First-principles data

- CuSe₃TlZr (space group Cmcm, no. 63): r2SCAN+rVV10 formation energy -1.03 eV per atom
- Ba₂InO (space group Cmcm, no. 63): r2SCAN+rVV10 net magnetic moment 0.00 μB per atom
- Hg(IO3)2 (space group Pca21): r2SCAN+rVV10 shear modulus 20 GPa, Young's modulus 52 GPa
- BMoS₃ (space group P3̄m1, no. 164), temperature: 300: r2SCAN+rVV10 mean lattice thermal conductivity with one isotope of each element at 300 K by the Boltzmann equation in r2SCAN 91.18 W/(m K), share of the heat-carrying phonons' scattering that is by four-phonon collisions at 300 K by the Boltzmann equation in r2SCAN 1.9 %, free path beyond which half of the heat is carried at 300 K by the Boltzmann equation in r2SCAN 177.2 nm
- Cu₄MnY (space group F4̄3m, no. 216): DFT-r2SCAN formation energy -0.16 eV per atom
- Ta3B4 (space group Immm), (101) surface: DFT-r2SCAN surface energy 2.88 J/m²
- HfZrO (space group P31m): DFT-r2SCAN resistivity at 300 K 40.9 μΩ cm
- ordered Cd₀.₅Zn₀.₅GeP₂ (space group I4̄, no. 82), (102)-oriented surface: DFT-r2SCAN surface energy 0.82 J/m²
- Cs₃NiO₃ (space group C2/m, no. 12): r2SCAN+U largest atomic moment 1.84 μB, magnetisation 0.00 T, lead of parallel spins over the best other order -1 meV per magnetic atom
- AsBrMgZn (space group P3̄m1, no. 164): DFT-r2SCAN formation energy -0.90 eV per atom
- Ga₃NbRhRu₃ (space group R3̄m, no. 166), spin-orbit: if heavy: DFT-r2SCAN phonon-limited resistivity at 300 K along the best direction in r2SCAN, with any correction for spin-orbit coupling 11.71 μΩ cm, ratio of the highest to the lowest resistivity by direction in r2SCAN, with any correction for spin-orbit coupling 1.01, phonon-limited resistivity at 77 K by Ziman's formula in r2SCAN, with any correction for spin-orbit coupling 1.59 μΩ cm, rise of the phonon-limited resistivity with temperature at 300 K in r2SCAN, with any correction for spin-orbit coupling 0.370 % per K, Drude lifetime of the electrons at 300 K in r2SCAN, with any correction for spin-orbit coupling 23.7 fs, plasma energy in r2SCAN, with any correction for spin-orbit coupling 4.20 eV
- calcium orthoarsenate (Ca₃(AsO₄)₂) (space group P2₁/c, no. 14): DFT-r2SCAN density 3.61 g/cm³, energy above competing phases 17 meV/atom, cohesive energy 5.12 eV/atom [observed: Ca3(AsO4)2 (amorphous): density = 3.62 g/cm³ (298 K)]
- Al2SnSb2 (space group Pnma): HSE06+D3 calculated band gap 1.16 eV
- Br₂HgIn₂Se₃ (space group C2, no. 5): a learned potential, on a structure that the potential relaxed and DFT didn't volume by a learned potential, on a structure that it relaxed and DFT didn't 29.75 Å³ per atom, formation energy by a learned potential, on a structure that it relaxed and DFT didn't -0.649 eV per atom, energy above rivals by a learned potential, on a structure that it relaxed and DFT didn't 53 meV per atom
- BiSb₃Zn₂ (space group P4₁, no. 76), temperature: 900, bands: hse06, doping: 19: Boltzmann transport with scattering in proportion to the density of states (r2SCAN's bands fitted to HSE06's, with spin-orbit coupling) Seebeck coefficient with 10¹⁹ electrons per cm³ at 900 K, with scattering in proportion to the density of states -444 μV/K, Seebeck coefficient with 10¹⁹ holes per cm³ at 900 K, with scattering in proportion to the density of states 385 μV/K
- magnesium indium telluride (MgIn₂Te₄) (space group R3̄m, no. 166): HSE06+D3 net magnetic moment 0.00 μB per atom
- InO₃Rh (space group R3̄, no. 148): DFT-r2SCAN net magnetic moment 0.00 μB per atom
- Sr3Cu2O5 (space group Immm): r2SCAN+U density 5.58 g/cm³, energy above competing phases 4 meV/atom
- Tl2Mg2O5 (space group P63/mmc): DFT-HSE06 calculated band gap 1.42 eV
- yttrium(III) nitride (YN) (space group P6₃/mmc, no. 194): DFT-HSE06 formation energy -1.45 eV per atom [observed: YN (fcc, Fm-3m): formation enthalpy = -71.5 kcal/mol (298 K)]
- IrO₆SbTi (space group P4₂nm, no. 102): DFT-r2SCAN volume 11.1 Å³ per atom
- MgCd2Sb6 (space group I4122), temperature: 600, bands: hse06, carriers: holes, doping: 19: phonons at Γ and the response to a field (r2SCAN+rVV10) static permittivity, as AMSET was given it 23.5, polar phonon's effective energy 10 meV
- tetrafluorodiborane (B₂F₄) (space group P2₁/c, no. 14): HSE06+D3 volume 14.0 Å³ per atom [observed: volume = 14.07 Å³/atom (diffraction)]
- K2Li2Ba4Ag4Po3Te9 (space group Pmm2): DFT-PBEsol formation energy -0.93 eV per atom